DFT results

| compound | symmetry | case | theory | atomic volume [A^3/atom] | lab value |
|---|---|---|---|---|---|
| niccolite (nickel monoarsenide) | - | +0.75% uniaxial strain along [0001] | CHGNet 0.3.0 (machine-learned potential) | 14.4 | unstrained NiAs (P63/mmc): volume 14.07 Å³/atom (diffraction) |
| rock salt rubidium bromide | - | - | rSCAN | 41.4 | volume 40.65 Å³/atom (diffraction) |
| NbP | I41md | - | PET-OMAD-S (machine-learned potential) | 15.6 | - |
| cubic BaSnO3 | Pm-3m | at 10 GPa | PET-OMAD-S (machine-learned potential) | 13.2 | BaSnO3 (Pm-3m) at ambient pressure: volume 13.87 Å³/atom (diffraction) |
| cubic boron monoarsenide | No. 216 | - | PBE+D4 | 13.5 | volume 13.63 Å³/atom (diffraction) |
| CsCl-type YZn | - | -2% biaxial strain in the (001) plane | AM05 | 21.4 | unstrained YZn (Pm-3m): volume 22.90 Å³/atom (diffraction) |
| lithium fluoride (LiF) | No. 225 | -2% biaxial strain in the (111) plane | PET-MAD-S 1.6 (machine-learned potential) | 7.8 | unstrained LiF (Fm-3m): volume 8.17 Å³/atom (diffraction) |
| HfZr₃N₄ | No. 187 | - | PET-MAD-S 1.6 (machine-learned potential) | 11.9 | - |
| caesium bismuthide (Cs₃Bi) | No. 225 | - | DFT (LDA) | 44.7 | - |
| LiPdGa2 | Fm-3m | - | revTPSS | 14.0 | volume 13.87 Å³/atom (diffraction) |
| ZnTe | F-43m | -2.4% biaxial strain in the (001) plane | Stillinger-Weber (force field) | 27.8 | unstrained ZnTe (F-43m): volume 28.08 Å³/atom (diffraction) |
| rock salt titanium monocarbide | - | at 12 GPa | PET-OMAD-S (machine-learned potential) | 9.5 | TiC (Fm-3m) at ambient pressure: volume 10.13 Å³/atom (diffraction) |
| SnAl₂C₂ | No. 164 | - | LAK | 14.1 | - |
| zinc-blende AlAs | F-43m | -0.5% uniaxial strain along [001] | PET-MAD-S 1.6 (machine-learned potential) | 22.9 | unstrained AlAs (F-43m): volume 22.67 Å³/atom (diffraction) |
| SnSi | F-43m | - | DFT (LDA) | 26.2 | - |
| NaMgAs | P4/nmm | +2% biaxial strain in the (001) plane | DFT (LDA) | 22.4 | unstrained NaMgAs (P4/nmm): volume 23.18 Å³/atom (diffraction) |